Calculated properties

## Cs3Mo2Cl9 [R3m]
r2SCAN+U results
ΔE_f: -1.79 eV atom⁻¹

## Li3CrF6 [P-31m]
r2SCAN+U results
ΔE_f: -3.06 eV atom⁻¹

## caesium chromium tribromide [C2/c]
r2SCAN+U results
ΔE_f: -1.45 eV atom⁻¹

## Li2AgSn [Fm-3m]
DFT (PBE) results
ΔE_f: -0.31 eV atom⁻¹

## Si4ON4 [Pmm2]
DFT (r2SCAN) results
ΔE_f: -1.42 eV atom⁻¹

## SbTeI [P-4m2]
r2SCAN+D4 results
ΔE_f: -0.21 eV atom⁻¹
expt.: SbTeI (C2/m): formation enthalpy -55.9 kJ/mol (at 298 K, by electromotive force measurements)

## α-germanium(II) telluride [R3m]
r2SCAN+rVV10 results
ΔE_f: -0.04 eV atom⁻¹
expt.: formation enthalpy -7.8 kcal/mol (298 K)

## CsLiIn [I-42m]
DFT (r2SCAN) results
ΔE_f: -0.16 eV atom⁻¹

## Zr2N [P-3m1]
DFT (r2SCAN) results
ΔE_f: -1.34 eV atom⁻¹

## Li4HfGeN4 [P21/m]
DFT (r2SCAN) results
ΔE_f: -0.90 eV atom⁻¹

## Co2Be3 [P-3m1], no spin
DFT (r2SCAN) results
ΔE_f: 0.22 eV atom⁻¹

## tripotassium hexafluorocobaltate [P2/m]
r2SCAN+U results
ΔE_f: -2.70 eV atom⁻¹